FeAlO3 (R-3), (0001) surface by r²SCAN+U -> valence band maximum below the vacuum level 5.51 eV
GaAl2N3(310) (Cmc2_1) by r²SCAN -> valence band maximum below the vacuum level 5.81 eV
Bi3ScS6 (R-3), (11-20) surface by r²SCAN+rVV10 -> valence band maximum below the vacuum level 5.62 eV
Sr2Ta2O7(010) (Cmcm) by r²SCAN -> valence band maximum below the vacuum level 6.73 eV
zircon-type NbBO4(101) by r²SCAN -> valence band maximum below the vacuum level 7.44 eV
Ca2BiO4(130) (Pbam) by r²SCAN -> valence band maximum below the vacuum level 4.68 eV
Ba2SiTe4(10-1) (P2_1/m) by r²SCAN+rVV10 -> valence band maximum below the vacuum level 4.16 eV
NdSc(PO4)2(100) (I-4m2) by r²SCAN (remark: 4f levels left out) -> valence band maximum below the vacuum level 7.46 eV
clinopyroxene CaMnGe2O6(110) by r²SCAN+U -> valence band maximum below the vacuum level 5.85 eV
pyrochlore Sm2Ti2O7(110) by r²SCAN (remark: 4f levels left out) -> valence band maximum below the vacuum level 5.81 eV
In3AlO6 (Ia-3), (111) surface by r²SCAN -> valence band maximum below the vacuum level 6.21 eV
ZnAlSbTe(010) (Pmn2_1) by r²SCAN -> valence band maximum below the vacuum level 4.96 eV
AgGaSeS(010) (Cc) by r²SCAN -> valence band maximum below the vacuum level 6.00 eV
Ba3Mo2O7(001) (I4/mmm) by r²SCAN -> valence band maximum below the vacuum level 1.02 eV
CaSc2Te4(001) (C2/m) by r²SCAN+rVV10 -> valence band maximum below the vacuum level 5.76 eV
SrNdAlO4 (I4mm), (110) surface by r²SCAN (remark: 4f levels left out) -> valence band maximum below the vacuum level 5.76 eV
BaLaCuTe3(101) (Pnma) by r²SCAN+rVV10 -> valence band maximum below the vacuum level 4.81 eV
Ag3SbSe4(010) (Pmn2_1) by r²SCAN+rVV10 -> valence band maximum below the vacuum level 5.44 eV
Sr5Ag2O8(001) (Immm) by r²SCAN -> valence band maximum below the vacuum level 3.24 eV
Mg2C3 (C2/m), (010) surface by r²SCAN -> valence band maximum below the vacuum level 4.24 eV
wurtzite GaN (P63mc), (10-10) surface by r²SCAN -> valence band maximum below the vacuum level 5.86 eV; vs lab value: GaN (P63mc): ionisation energy = 7.5 eV (p-type; sum of electron affinity and band gap)
CdAlBiTe (R3m), (11-20) surface by GGA-PBEsol -> valence band maximum below the vacuum level 4.74 eV
GeBrF3(110) (Cmc2_1) by r²SCAN+rVV10 -> valence band maximum below the vacuum level 8.42 eV
Mg3MnO4(100) (I4/mmm) by r²SCAN+U -> valence band maximum below the vacuum level 3.63 eV
1T-ZrSe2(0001) by r²SCAN+D4 -> valence band maximum below the vacuum level 5.97 eV; vs lab value: ZrSe2 (P-3m1): ionisation energy = 6.12 eV (single crystal, (001) face, photoemission)
K3SiF7 (P4/mbm), (100) surface by r²SCAN+rVV10 -> valence band maximum below the vacuum level 6.68 eV
Ba2SrWO6 (C2/m), (31-1) surface by r²SCAN -> valence band maximum below the vacuum level 5.32 eV
BaSm2O4(001) (Pnma) by r²SCAN (remark: 4f levels left out) -> valence band maximum below the vacuum level 4.84 eV
schafarzikite-type NiSb2O4(110) by r²SCAN -> valence band maximum below the vacuum level 5.71 eV
HfH2Te (R-3m), (0001) surface by r²SCAN+rVV10 -> valence band maximum below the vacuum level 4.82 eV
ilmenite NaSbO3 (R-3), (0001) surface by r²SCAN+rVV10 -> valence band maximum below the vacuum level 5.64 eV
KPO2F2(001) (Pnma) by r²SCAN -> valence band maximum below the vacuum level 7.40 eV